Simulation summary

[PBEsol] magnesium platinum silicide (MgPt6Si) (P4/mmm): lowest ω_opt(Γ) (< 0 if imaginary) = 63.24 cm⁻¹
[PBEsol] MnCo2Sn (Fm-3m), +3% biaxial strain in the (001) plane (remark: without LO-TO splitting): maximum zone-center phonon frequency (no LO-TO splitting) = 237 cm⁻¹
[MACE-MPA-0 (machine-learned potential)] strontium copper antimonide (SrCuSb) (P-6m2): bulk modulus K = 41 GPa
[r2SCAN+SOC] In3Ga2As2Bi3 (R3m): volume = 32.0 Å3/atom
[CHGNet 0.3.0+D3(BJ) (machine-learned potential)] alpha-AuO2F6, under an applied pressure of 4 GPa (remark: without LO-TO splitting): maximum zone-center phonon frequency (no LO-TO splitting) = 1803 cm⁻¹
[LDA] ZnSe (zinc monoselenide) (P42/mnm): volume = 23.0 Å3/atom [measured: ZnSe (F-43m): volume = 22.76 Å³/atom (diffraction)]
[r2SCAN] Ta2CrIr (P4/mmm): volume = 15.3 Å3/atom
[PBEsol] Ag5Al (P4/mmm), -0.75% uniaxial strain along [100] (remark: without LO-TO splitting): maximum zone-center phonon frequency (no LO-TO splitting) = 252 cm⁻¹
[HSEsol] potassium lithium phosphide (K2LiP) (R3m): calculated bandgap = 0.93 eV
[PBEsol] CuO (copper monoxide) (P42/mmc), [001] axis strained uniaxially by +1.2%: resistivity–mean free path product in the basal plane = 15.84 10⁻¹⁶ Ω m², out-of-plane (c-axis) ρλ product = 7.885 10⁻¹⁶ Ω m², energy difference ΔE with respect to the unstrained lattice = 1.119 meV/atom, stress along the uniaxial loading direction (positive for tension) = 2.808 GPa
[SG4] scandium indium gallium oxide (Sc2InGaO6) (P-3m1), [0001] axis strained uniaxially by -3%: volume = 12.0 Å3/atom
[PBEsol] GaAl3N3P (Amm2): lowest ω_opt(Γ) (< 0 if imaginary) = 92.70 cm⁻¹
[HSE06] NiAs-type titanium(II) selenide (P63/mmc) (remark: doubtful: the run may have ended in a false, metastable or unconverged electronic or spin state): near-Fermi-level density of states (DOS, window half-width ≈ 0.2 eV) = 0.355 states/eV per atom
[r2SCAN] lutetium gallium germanide (LuGa2Ge2) (I4/mmm): formation energy per atom = -0.12 eV/atom
[r2SCAN+SOC] Zr3In3Al2 intermetallic (P-62m): formation energy per atom = -0.41 eV/atom
[Stillinger-Weber (force field)] ZnCdSSe (Cm), +1% biaxial strain in the (001) plane: energy difference ΔE with respect to the unstrained lattice = 1.819 meV/atom, ⟨σ∥⟩ (tension positive) = 1.208 GPa